Computed values

crystal  space group  system  measured  method  remark  result
LiVPtCd  F-43m, no. 216  -  -  r²SCAN  -  atomic volume 14.9 Å³ per atom
PdCo2Sn4  C2/m, no. 12  (100) biaxial strain, ε = +0.8%  -  HSE06  -  near-Fermi-level density of states (DOS, window half-width ≈ 0.2 eV) 0.373 states/eV per atom
Ac2SeH4  R-3m, no. 166  cell parameters taken from Ac2SH4  -  HSE06  -  average nearest-neighbor distance ⟨d_NN⟩ 2.531 angstrom; mean bond length between the Se site and its 14 nearest neighbours 3.218 angstrom
chalcopyrite CuAlSe2  -  -  volume 21.54 Å³/atom (diffraction)  LDA  -  atomic volume 21.2 Å³ per atom
Ge2C  C2221  -  -  GFN1-xTB (tight binding)  -  atomic volume 15.0 Å³ per atom
MgBi2O6  P42/mnm, no. 136  -  a = 4.826, c = 9.719 Å (trirutile, X-ray diffraction)  r²SCAN  -  length of lattice vector a 4.846 angstrom; c-axis lattice parameter 9.778 angstrom; density 7.786 g/cm3; average nearest-neighbor distance ⟨d_NN⟩ 2.085 angstrom
KFeHf2O6  Amm2, no. 38  -  -  PET-OMat-S (machine-learned potential)  not the ground state  atomic volume 14.0 Å³ per atom
W7Co6  R-3m, no. 166  (10-10) biaxial strain, ε = -2.4%  -  HSE06  -  near-Fermi-level density of states (DOS, window half-width ≈ 0.4 eV) 0.468 states/eV per atom